Computed values

DFT (PBEsol) gives RuSmSi (P4/nmm, tetragonal) (+2.4% biaxial strain in the (001) plane) a total magnetic moment per atom of 2.0 μB/atom. As measured, unstrained RuSmSi (P4/nmm) has a saturation moment per atom of 0.05 μB (magnetization).
BLYP predicts that Ni5IrFeMn (Pmm2, orthorhombic) has a total magnetic moment per atom of 1.0 μB/atom.
DFT (LDA) predicts that NiFe (Pm-3m) has a total magnetic moment per atom of 1.7 μB/atom. In the lab, NiFe (alloy, Fm-3m) shows a saturation moment per atom of 1.64 μB (magnetic induction).
MS2 predicts that MnReYbSb2 (P3m1, trigonal) (at 2 GPa) (remark: 4f moments left out) has a total magnetic moment per atom of 0.5 μB/atom.
DFT (PBE) predicts that rhombohedral Cr2S3 (R-3, rhombohedral) (remark: not the ground state) has a total magnetic moment per atom of 1.2 μB/atom.
PBE+D3(BJ) gives SnVS2Se2 (P3m1, trigonal) (+1.5% biaxial strain in the (0001) plane) a total magnetic moment per atom of 0.2 μB/atom.
DFT (LDA) predicts that cubic RuSrO3 has a total magnetic moment per atom of 0.2 μB/atom. When RuSrO3 (orthorhombic distorted perovskite (GdFeO3 type), Pnma) is measured, the saturation moment per atom is 0.28 μB (high-field magnetization).
DFT (r2SCAN) predicts that ZrVO4 (Pmc21) (spins ferromagnetic) has a total magnetic moment per atom of 0.2 μB/atom.
PW91 gives CsRbMnCl4 (I4mm) (spins ferromagnetic) a total magnetic moment per atom of 0.7 μB/atom.
DFT (PBEsol) predicts that CoNi3Pt8 (Pm-3m) has a total magnetic moment per atom of 0.7 μB/atom.
DFT (PBE) gives V2Cs4S5 (Cm, monoclinic) a total magnetic moment per atom of 0.4 μB/atom.
DFT (PBE) gives Al2CuCo (P4/mmm, tetragonal) (on the lattice of RhCuAl2) a total magnetic moment per atom of 0.1 μB/atom.
DFT (r2SCAN) gives FeAgF3 (Pnma, orthorhombic) a total magnetic moment per atom of 0.0 μB/atom.
DFT (PBEsol) predicts that Au3Fe3O8 (R32, rhombohedral) (-3% biaxial strain in the (0001) plane, other dimensions held) has a total magnetic moment per atom of 0.6 μB/atom.
DFT (PBEsol) gives Sn2FeNiSm (I-4m2, tetragonal) a total magnetic moment per atom of 1.6 μB/atom.
PBE+U predicts that BiCr3Li2O8 (R-3m, rhombohedral) has a total magnetic moment per atom of 0.0 μB/atom.
DFT (PBE) gives CsCl-type FeCo (-2% uniaxial strain along [110]) a total magnetic moment per atom of 2.2 μB/atom. As measured, unstrained FeCo (Pm-3m) has a saturation moment per atom of 2.4 μB (nearly complete atomic order).
PBE+D3(BJ) predicts that VSeTe (P-6m2, hexagonal) has a total magnetic moment per atom of 0.3 μB/atom.
DFT (PBEsol) predicts that ordered CrSe0.5Te0.5 (Amm2, orthorhombic) (-2.25% biaxial strain in the (100) plane) has a total magnetic moment per atom of 0.0 μB/atom.
DFT (LDA) gives Co7Ge2Si2 (P3m1, trigonal) (-1% biaxial strain in the (10-10) plane) a total magnetic moment per atom of 0.1 μB/atom.
DFT (PBE) gives quadruple perovskite V4Cu3CaO12 a total magnetic moment per atom of 0.0 μB/atom.
DFT (PBEsol) gives Co3Pt2Fe3 (P-4m2, tetragonal) (+1% biaxial strain in the (001) plane) a total magnetic moment per atom of 1.8 μB/atom.
DFT (PBE) predicts that Al2NiCo (Pmmm, orthorhombic) has a total magnetic moment per atom of 0.1 μB/atom.
PBE+U gives Rb4V2O7 (C2/m) a total magnetic moment per atom of 0.0 μB/atom.
DFT (PBE) predicts that Ga8NiLu2 (P4/mmm, tetragonal) has a total magnetic moment per atom of 0.0 μB/atom.
LAK gives VHfN2 (P4/mmm, tetragonal) (on the lattice of HfNbN2) a total magnetic moment per atom of 0.6 μB/atom.
DFT (PBE) gives wurtzite-stannite MnCu2GeS4 (+4.5% shear strain between [001] and [100]) a total magnetic moment per atom of 0.6 μB/atom.
DFT (PBEsol) gives TaWCo4 (F-43m) (spins ferromagnetic) a total magnetic moment per atom of 0.2 μB/atom.
DFT (r2SCAN) gives L11 CoPt (R-3m) a total magnetic moment per atom of 1.1 μB/atom. Measurements on CoPt (L1_0, P4/mmm) find a saturation moment per atom of 0.95 μB (sample only partially ordered, neutron diffraction).
SCAN predicts that NiO (Fm-3m, cubic) (remark: not the ground state; doubtful) has a total magnetic moment per atom of 1.0 μB/atom.
DFT (PBE) gives Cu2Ni2Co (I4/mmm, tetragonal) a total magnetic moment per atom of 0.5 μB/atom.
DFT (PBEsol) predicts that RuScLa2O6 (Fm-3m, cubic) has a total magnetic moment per atom of 0.1 μB/atom.